Computed values

TASK run on NbP2Sb2Ti3 (P3m1), uniaxial strain ∥ [0001]: +3% finished: DOS within ~0.2 eV of EF = 0.405 states/eV per atom
HSE06 run on Ga2S2Se (I4_1md) finished: calculated band gap Eg = 3.52 eV
PBEsol run on TiSiO4 (I-4) finished: bulk modulus K = 103 GPa
PET-OMAD-S (machine-learned potential) run on NTiW (P2/m) finished: E_f = -0.86 eV/atom
HSE06 run on IrRu3 (Cmmm) finished: calculated band gap Eg = 0.00 eV
rev-vdW-DF2 run on ordered YSi0.75Ge1.25 (C2) (remark: doubtful: it includes the strain energy of another functional's geometry) finished: E_f = -0.55 eV/atom
HSE06 run on B2Fe2In (Cmmm) finished: E_f = 0.13 eV/atom
HSE06 run on HfPdSc2 (P4/mmm) (remark: doubtful: it includes the strain energy of another functional's geometry) finished: E_f = -0.46 eV/atom
HISS run on Ni2Si3V (P-4m2) finished: calculated band gap Eg = 0.00 eV
PBEsol+D3(BJ) run on AsCu2S8Sb (C2) finished: volume = 21.6 Å3/atom
HSE06 run on CuHg3 (Pm-3m) finished: calculated band gap Eg = 0.00 eV
LAK run on HfNTi (P4/nmm) finished: volume = 13.9 Å3/atom
PBEsol run on BiLa3O6 (R-3) finished: calculated band gap Eg = 2.79 eV
r2SCAN run on K2PtTe2 (Immm) finished: volume = 32.7 Å3/atom
HSEsol run on Al2As4Sr3 (C2/c), 0.5 GPa finished: calculated band gap Eg = 1.73 eV
r2SCAN run on BaFNaS (P4/nmm) finished: total (electronic + ionic) dielectric constant = 10.8
PET-OMat-S (machine-learned potential) run on Be2Hg2Te7Zn3 (R3m) finished: volume = 29.5 Å3/atom
PET-OMat-S (machine-learned potential) run on Cd3ZnSe2Te2 (R3m) finished: lowest Γ-point phonon frequency excluding acoustic modes (imaginary reported as negative) = 25.92 cm⁻¹
rigid-ion Morse (force field) run on O4SnSr2 (Cmce), biaxially strained by -3% in the (100) plane (remark: doubtful) finished: volume = 14.5 Å3/atom
r2SCAN run on ordered Ti0.5Hf0.5Si (Pmc2_1), constrained to the TiNbSi2 lattice finished: nearest-neighbor distance averaged over all atoms = 2.484 Å, ⟨dNN⟩ (Hf site, 7-fold coordination) = 2.642 Å
PBEsol run on Ba5OSSb2 (P4/mmm) finished: elastic Debye temperature θD = 209.3 K
HISS+SOC run on CuGeLa2 (Fm-3m) finished: calculated band gap Eg = 0.00 eV
r2SCAN run on β-WB (Cmcm), +2.4% uniaxial strain along [010], other dimensions held finished: nearest-neighbor distance averaged over all atoms = 2.097 Å, shortest bond length from B to its first coordination sphere = 1.865 Å, first-shell B bond distance (max.) = 1.865 Å
HSE06 run on Cu2MgSc (Fm-3m), under biaxial strain of +2% in the (111) plane, other dimensions fixed finished: DOS within ~0.2 eV of EF = 0.588 states/eV per atom, mean carrier speed at the Fermi energy = 5.864 10⁵ m/s, energy relative to the unstrained structure = 7.535 meV atom⁻¹, mean in-plane stress (negative in compression) = 3.380 GPa
r2SCAN+D3(BJ) run on BrSeV (P2_1/m) finished: volume = 23.0 Å3/atom
PBEsol run on GaPSSe3 (P1) finished: volume = 24.6 Å3/atom
DSH run on Li2O (Fm-3m) finished: calculated direct band gap = 9.335 eV
MACE-MPA-0 (machine-learned potential) run on CaCl4K2 (C2/m) finished: volume = 29.9 Å3/atom
r2SCAN run on Mg3Cu2 (P-3m1), on the lattice of Mg3Zn2 finished: nearest-neighbor distance averaged over all atoms = 2.650 Å, ⟨dNN⟩ (Cu site, 11-fold coordination) = 2.846 Å
HSE06 run on OTi2 (Cmcm) finished: calculated band gap Eg = 0.00 eV
PBEsol run on BN (F-43m), +2% uniaxial strain along [001] finished: calculated direct band gap = 8.601 eV; vs measured: BN (hexagonal (layered), P63/mmc): smallest direct gap = 6.42 eV (film, 300 K, photocurrent excitation spectroscopy)
PBEsol run on CuRu2W (Cmcm) (remark: without LO-TO splitting) finished: highest optical phonon frequency at Γ = 257 cm⁻¹